At the HSE06 level, tetragonal V7InN2 (P4/mmm) (remark: doubtful: it includes the strain energy of another functional's geometry) shows a formation enthalpy of -0.57 eV atom⁻¹.
According to PET-OMAD-S (machine-learned potential), Ga2AlP3 (Cm) has a volume per atom of 20.2 Å^3/atom.
According to HSE06+D3(BJ), triclinic C12H10Cl2HgN2O4 (P-1) (at 1.5 GPa) (remark: doubtful) has an average electron effective mass of 3.27 mₑ.
According to r2SCAN+D3(BJ)-ATM, monoclinic LiLa2TaO6 (P21/c) (at 6 GPa) has a calculated E_g^dir of 4.483 eV.
At the r²SCAN level, orthorhombic Li4CoN2 (Immm) shows a formation enthalpy of -0.39 eV atom⁻¹.
At the evGW0@r2SCAN level, 8H-SiC (P63mc) (+1.8% shear strain between [11-20] and [1-100]) shows a calculated VBM–CBM gap of 2.50 eV. As measured, unstrained SiC (8H, P63mc) has a band gap of 2.86 eV (indirect, exciton gap).
According to PET-MAD-S 1.6 (machine-learned potential), tetragonal SnSi4 (I-4m2) (-2% biaxial strain in the (001) plane) has a volume per atom of 22.3 Å^3/atom.
At the PBEsol level, orthorhombic Pb2Sn2SeS3 (Cmmm) (-0.5% uniaxial strain along [001]) shows a volume per atom of 25.3 Å^3/atom.
According to HSE06, rhombohedral RbGeCl3 (R-3) has a calculated density of 2.234 g/cm^3, an average nearest-neighbor distance of 2.547 Å, a unit-cell parameter a of 8.035 Å, a c-axis lattice parameter of 21.09 Å and an average distance from the Ge site to its 6 nearest neighbors of 2.988 Å.
At the PBEsol level, ScGa2YN4 (Pmm2) shows a formation enthalpy of -1.00 eV atom⁻¹.
At the RPA@r2SCAN level, orthorhombic LiNaAl2Se4 (Pmm2) shows a total-energy difference E − E(ordered I-42m) of -1.509 meV per atom.
At the PBEsol level, trigonal BeSiN2 (P3m1) shows a volume per atom of 8.5 Å^3/atom. In the lab, BeSiN2 (Pna21) shows a volume of 8.36 Å³/atom (diffraction).
According to LDA, tetragonal FeIr3 (I4/mmm) (remark: doubtful: it includes the strain energy of another functional's geometry) has a formation enthalpy of -0.01 eV atom⁻¹.
According to r²SCAN, Sn2C5Si (Pmm2) has a volume per atom of 13.0 Å^3/atom.
At the HSE06 level, Ti5WMn4 (P4/mmm) (at 8 GPa) shows a volume per atom of 13.0 Å^3/atom.
At the SevenNet-0 (machine-learned potential) level, tetragonal Mg4PdCu3 (P4/mmm) shows a frequency of the lowest Γ-point optical mode (negative values denote imaginary frequencies) of 56.86 cm^-1.
According to SevenNet-l3i5 (machine-learned potential), tetragonal Na2BrI (P4/mmm) has a formation enthalpy of -1.49 eV atom⁻¹.
According to vdW-DF3-opt2, monoclinic SnPt2MoTe8 (P2/m) has a density of states within about 0.4 eV of the Fermi energy of 0.572 states/eV per atom.
At the LDA level, triclinic C6H2B2Cl2Se4 (P-1) (-2% biaxial strain in the (001) plane) (remark: doubtful) shows a m_h* (harmonic average over directions) of 2.301 mₑ.
According to PBEsol, anti-K2NiF4-type Ca4Bi2O has an average electron effective mass of 0.20 mₑ.
At the r²SCAN level, orthorhombic FrKMnF5 (Pmmm) shows a largest on-site spin moment of 3.408 μ_B.
According to PBEsol, Al2PAs (Pmn21) (-2.4% uniaxial strain along [010]) has a unit-cell parameter a of 3.972 Å, a unit-cell edge length b of 13.29 Å, a c-axis lattice parameter of 6.483 Å, a calculated density of 3.102 g/cm^3, an average nearest-neighbor distance of 2.377 Å and a shortest As–X distance (X in the first shell) of 2.430 Å.
At the rev-vdW-DF2 level, orthorhombic TeSeO4 (Pmm2) shows a total-energy difference E − E(ordered Pmmn) of 5.052 meV per atom.
According to rev-vdW-DF2, orthorhombic MoO3 (Cmcm) (remark: doubtful: the gap is so narrow that the bands may be crossed or inverted) has a calculated VBM–CBM gap of 0.06 eV. When MoO3 (α, orthorhombic) is measured, the band gap is 3.0 eV (bulk, approximate value).
At the r²SCAN level, layered perovskite K2SrTa2O7 (-1% uniaxial strain along [110]) shows a volume per atom of 14.3 Å^3/atom. Measurements on unstrained K2SrTa2O7 (I4/mmm) find a volume of 14.42 Å³/atom (diffraction).
According to LDA (VWN), trigonal Ag2SnSTe2 (P3m1) (on the lattice of In2SnSTe2) has a calculated VBM–CBM gap of 0.00 eV.
At the LDA level, chalcopyrite CuGaS2 shows a m_h* (harmonic average over directions) of 0.389 mₑ. Experiment gives CuGaS2 (I-42d) a hole mass of 0.69 m_e (chalcopyrite).
At the r²SCAN level, Ta3NbW2C3 (P3m1) shows a density of states within about 0.2 eV of the Fermi energy of 0.333 states/eV per atom, a Voigt–Reuss–Hill shear modulus of 154.9 GPa, a VRH-averaged elastic modulus E of 392.9 GPa, a C11 of 509.4 GPa, a C12 of 152.3 GPa and a C13 of 174.0 GPa.
According to rev-vdW-DF2, trigonal ZrPt2SSe5 (P3m1) has a volume per atom of 22.0 Å^3/atom.
According to PBEsol, trigonal CoPtPd2Si5 (P3m1) (+3% uniaxial strain along [0001]) (remark: doubtful) has a strain energy E_s of 4.771 meV per atom.
According to PBEsol, Pb2CdSSe2 (I4mm) has a volume per atom of 25.6 Å^3/atom.
At the HSE06 level, BeCu2SiSe4 (Pmm2) shows a calculated VBM–CBM gap of 0.95 eV.